{"compound": "epsilon-gallium selenide", "method": "PBE+D3(BJ)", "atomic volume [A^3/atom]": 24.5, "experimental value": "volume = 24.14 Å³/atom (diffraction)"}
{"compound": "GaAl2NAs2", "space_group": "Imm2", "method": "DFT-PBE", "atomic volume [A^3/atom]": 18.7}
{"compound": "O2 S1 Te1 Zr2", "space_group": "P21", "method": "DFT (LDA)", "atomic volume [A^3/atom]": 16.4}
{"compound": "GdGaO3", "space_group": "C2/m", "method": "SevenNet-0 (machine-learned potential)", "atomic volume [A^3/atom]": 14.1}
{"compound": "Ga1 N3 Sc2", "space_group": "I4/mmm", "method": "PET-OMAD-S+D3(BJ) (machine-learned potential)", "atomic volume [A^3/atom]": 10.4}
{"compound": "Al1 As5 Ga2 In2", "space_group": "Cm", "method": "DFT-PBE", "atomic volume [A^3/atom]": 25.9}
{"compound": "C1 N1 Ta1 Zr1", "space_group": "P3m1", "method": "MACE-MPA-0 (machine-learned potential)", "atomic volume [A^3/atom]": 11.7}
{"compound": "Nb1 S1 Se1", "space_group": "R3m", "method": "PBE+D3(BJ)", "atomic volume [A^3/atom]": 19.8}